DFT results

Compound, Symmetry, expt., Functional, Remark, Volume [A^3/atom]
Hf4Ta3MoGe4, Pm, -, BEEF-vdW, -, 18.1
NbVMoSi₂, "Cmmm, No. 65", -, PET-MAD-S 1.6 (machine-learned potential), -, 14.5
CaAu2Al, R-3m, -, r²SCAN, -, 21.6
Ti₅Ge, "Cmmm, No. 65", -, PET-MAD-S 1.6 (machine-learned potential), -, 16.4
Na₂NiO₃, "C2/m, No. 12", -, r²SCAN, -, 10.0
Nb2VMo, Fm-3m, -, GGA-PBEsol, -, 15.8
Nb₂TaMo, "Fm3̄m, No. 225", -, PET-OMat-S (machine-learned potential), -, 17.6
TaNiSi, "R3̄m, No. 166", -, GGA-PBEsol, -, 14.9
PdRu₆, "C2/m, No. 12", -, GFN1-xTB (tight binding), -, 14.4
Sb₂SSeTe, "C2/m, No. 12", -, rev-vdW-DF2, -, 28.2
HfTi₂C₂N, "P3m1, No. 156", -, GGA-PBEsol, -, 10.5
Ti₅Sb₃, "I4/mcm, No. 140", Ti5Sb3 (Pnma): volume 19.00 Å³/atom (diffraction), PET-OMat-S (machine-learned potential), -, 18.8
Sn₂SiTe₂SeS, "Cm, No. 8", -, HSE, -, 35.8
Lu₅ScSe₄S₄, "P1, No. 1", -, r²SCAN, -, 23.3
YIn₂N₃, "Immm, No. 71", -, GGA-PBEsol, -, 13.2
Pd₂Ag₂Zn, "I4/mmm, No. 139", -, r2SCAN+SOC, -, 15.4
BSb, P42/mnm, -, r²SCAN, -, 19.1
CoRh₃Pt₂Al₈, "Cm, No. 8", -, HSE, -, 14.3
RbHoS₂, "R3̄m, No. 166", "volume 26.87 Å³/atom (293 K, diffraction)", SevenNet-l3i5 (machine-learned potential), not the ground state, 27.4
InGaSSe, "P2/m, No. 10", -, r²SCAN, doubtful: it relaxed to a cell whose proportions differ from the given one's by over 8%, 25.5
Ti3Cu4Al2, P-3m1, -, GGA-PBEsol, -, 13.7
BaAlGa₃O₇, "P6₃, No. 173", -, HSE, -, 12.4
K₂PbSn₂Se₄, "C2/m, No. 12", -, r²SCAN, -, 31.2
SnPbSeTe, "I4̄m2, No. 119", -, optB88-vdW, -, 31.5